GW (G0W0@PBE) gives Cd2SeTe (P3m1) (at 4 GPa) a computed E<sub>g</sub>^dir of 1.007 eV.
HSE06@PBE gives BaZnNF (No. 129) a computed E<sub>g</sub>^dir of 2.614 eV.
GW (G0W0@PBEsol) predicts that Ga<sub>2</sub>PAs (No. 156) (under +1.5% shear between [11-20] and [1-100]) has a computed E<sub>g</sub>^dir of 1.462 eV. Experimentally, GaP0.5As0.5 (alloy, F-43m) has a smallest direct gap of 2.04 eV (polycrystal, 1e+17 carriers per cm³, 300 K, electroreflectance).
DFT-PBEsol gives Cd2Zn2S3Se (P3m1) a computed E<sub>g</sub>^dir of 1.075 eV.
DFT-PBEsol predicts that InAlO<sub>3</sub> (No. 161) ((0001) in-plane biaxial strain of -1%) has a computed E<sub>g</sub>^dir of 2.478 eV.
GW (G0W0@LDA) predicts that rock-salt potassium bromide (under 4 GPa pressure) has a computed E<sub>g</sub>^dir of 7.339 eV. Experimentally, KBr (Fm-3m) at ambient pressure has a band gap of 7.4 eV.
PW91 gives Bi<sub>2</sub>O<sub>2</sub>Se (bismuth oxyselenide) (No. 139) a computed E<sub>g</sub>^dir of 1.506 eV.
DFT-r2SCAN gives Rb2CdF2Cl2 (P4/mmm) (on the lattice of K2CdF2Cl2) a computed E<sub>g</sub>^dir of 4.647 eV.